Simulation summary

## CdZnIn4O8 [R3m], -0.8% biaxial strain in the (0001) plane
DFT-r2SCAN results
energy relative to the unstrained cell: 1.389 meV/atom
mean in-plane stress, positive in tension: -2.111 GPa

## Hf-Rh-In compound Hf4RhIn [P4/mmm, #123]
DFT-PBEsol results
resistivity at 300 K: 40 μΩ cm

## Ca-La-Cu compound CaLa2Cu [R-3m, #166]
DFT-r2SCAN results
energy of formation: 0.1 eV per atom

## Sc3Se2S [Immm, #71], +1% uniaxial strain along [001]
DFT-PBEsol results
lowest optical phonon at the zone centre (negative if imaginary): 83.47 cm⁻¹

## magnesium metastannate (MgSnO3) [P21/m, #11], -1.6% uniaxial strain along [010]
DFT-HSE06 results
lattice constant a: 5.419 Å
lattice constant b: 3.184 Å
lattice constant c: 7.857 Å
density: 4.908 g/cm³
mean distance to the nearest neighbour: 1.994 Å
shortest distance from Sn to its first shell of neighbours: 2.003 Å

## In4NAs3 [Amm2], -0.75% biaxial strain in the (001) plane
MACE-MPA-0 (machine-learned potential) results
volume: 25 Å³ per atom

## HfSe [P63/mmc]
MACE-MPA-0 (machine-learned potential) results
volume: 19 Å³ per atom

## HgZnSeTe [P3m1, #156]
DFT-PBEsol results
energy of formation: -0.3 eV per atom

## NaHf2N3 (sodium hafnium nitride) [P-3m1, #164], -0.5% biaxial strain in the (0001) plane
BLYP results
volume: 13 Å³ per atom

## RbLaS2 [R3m]
rSCAN results
calculated smallest direct gap: 3.314 eV

## barium trisulfide (BaS3) [Cmcm, #63]
DFT-HSE06 results
calculated smallest direct gap: 1.924 eV
experiment: BaS3 (P-421m): optical gap = 2.6 eV (give or take 0.1, at room temperature, from a Tauc plot of transmittance, on a polycrystalline film)

## ZrMo2AlN4 (zirconium molybdenum aluminum nitride) [P3m1, #156], on the lattice of WMo2AlN4
r2SCAN+SOC results
density of states within about 0.2 eV of the Fermi level: 0.463 states/eV per atom

## ZnSnSb2 [I-42d], -2% uniaxial strain along [110]
SOGGA results
volume: 30 Å³ per atom

## HfPdAgAl [F-43m], at 5 GPa
DFT (LDA) results
volume: 16 Å³ per atom

## Cd2NH [R-3m, #166]
DFT-PBEsol results
energy of formation: 0.5 eV per atom

## SrCuSi (strontium copper silicide) [P-6m2, #187]
WC results
volume: 22 Å³ per atom